Calculated properties

Within HSEsol+SOC, AlGaCuAu (F-43m, #216) is found to have an electronic DOS in a window of about ±0.2 eV centered on the Fermi energy of 0.352 states/eV per atom and an avg. Fermi velocity vF of 8.542 10⁵ m/s.
Within DFT-r2SCAN, BiTlCuCs (R3m, #160) is found to have a crystal density of 7.212 g/cc, an average nearest-neighbour interatomic distance of 3.089 Å, a unit-cell edge length a of 4.638 Å, a cell length c of 22.61 Å and a ⟨dNN⟩ (Cu site, 6-fold coordination) of 2.882 Å.
Within mBJ, YCa2SbO6 (Fm-3m, #225) is found to have an optical transition energy (median) of 10.34 eV.
Within rSCAN, TaNbVO6 (P4_2nm, #102) (FM state) is found to have a largest local magnetic moment (spin contribution) of 2.327 μ_B.
Heusler AlMnNi2 was studied in DFT-PBEsol, where its crystal density equals 7.098 g/cc, its average nearest-neighbour interatomic distance equals 2.474 Å, its unit-cell edge length a equals 5.714 Å and its ⟨dNN⟩ (Al site, 8-fold coordination) equals 2.474 Å. Experiment gives AlMnNi2 (Fm-3m) a = 5.818 Å (powder, X-ray diffraction).
Within WC, TiAgCo2 (P4/mmm) (remark: doubtful: it includes the strain energy of another functional's geometry) is found to have an E_form of -0.01 eV atom⁻¹.
C18H12N4 (P-1, #2) (pressure: 2 GPa) was studied in r2SCAN+D3(BJ)-ATM, where its hole effective mass mh* harmonically averaged over directions equals 0.554 m_0.
TiVCu (Cmmm) (on the lattice of HfTiCu) was studied in DFT-r2SCAN (remark: doubtful), where its magnetization M equals 0.38 μB/atom.
Ni2Co3Ru (Amm2, #38) was studied in HISS, where its computed Eg equals 0.00 eV.
Within WC, LuInGe2O7 (C2/m, #12) (remark: doubtful: it includes the strain energy of another functional's geometry) is found to have an E_form of -2.13 eV atom⁻¹.
Within vdW-DF2, Ga2BaSe4 (Cccm, #66) ((010) plane strained biaxially by +2.25%, remaining dimensions unchanged) is found to have a computed Eg of 1.49 eV.
CoPtPdSi3 (P4mm) (at 20 GPa) was studied in rev-vdW-DF2, where its electronic DOS in a window of about ±0.2 eV centered on the Fermi energy equals 0.481 states/eV per atom.
Within DFT-HSE06, GeAs2O7 (P6_3/m, #176) is found to have a crystal density of 4.018 g/cc, an average nearest-neighbour interatomic distance of 1.697 Å, a unit-cell edge length a of 4.975 Å, a cell length c of 12.90 Å and a ⟨dNN⟩ (Ge site, 6-fold coordination) of 1.876 Å.
AuRh8 (I4/mmm, #139) was studied in DFT-PBEsol, where its electronic DOS in a window of about ±0.2 eV centered on the Fermi energy equals 1.583 states/eV per atom.
Within DFT-PBEsol, MnKF3 (I4/mcm, #140) (uniaxially strained by -1.5% along [001]) (remark: not the ground state) is found to have a magnetization M of 1.00 μB/atom.
Within DFT (LDA), Al2ScCu3Se6 (C2, #5) is found to have a CBM effective mass of 0.58 m_0.